DFT-PBEsol gives orthorhombic Cd4Zn2SeTe5 (Pmm2) (remark: doubtful) a static relative permittivity of 12.9. DFT-PBEsol gives tetragonal thorium germanate (I41/a) ((001) biaxial strain, ε = -0.75%) a static relative permittivity of 19.9. DFT-PBE predicts that rutile germanium dioxide (remark: doubtful) has a static relative permittivity of 15.5. In experiments on it, the static permittivity is 14.5 (single crystal, in the basal plane, infrared reflectance). DFT-PBEsol predicts that tetragonal ZnMg2O3 (I4/mmm) (shear strain of +1.5% between the [001] and [110] directions) has a static relative permittivity of 13.7. DFT-r2SCAN predicts that alpha-bismuth triborate (C2) (uniaxial [001] strain of -2.4%) has a static relative permittivity of 8.5. Measurements on unstrained BiB3O6 (α, C2) find a static permittivity of 13.8 (single crystal, 298 K, component eps33, constant stress). DFT-PBE gives rock-salt NaBr (Fm-3m) (-0.75% biaxial strain in the (111) plane) a static relative permittivity of 6.8. Measurements on unstrained NaBr (NaCl type, Fm-3m) find a static permittivity of 6.4 (infrared reflectivity oscillator fit). DFT-PBEsol predicts that trigonal GaAl5N6 (P31m) (uniaxial [0001] strain of -3%) has a static relative permittivity of 8.8. DFT-PBE gives tetragonal ZnCdTe2 (P-4m2) (uniaxial [001] strain of -0.8%) (remark: doubtful) a static relative permittivity of 12.9.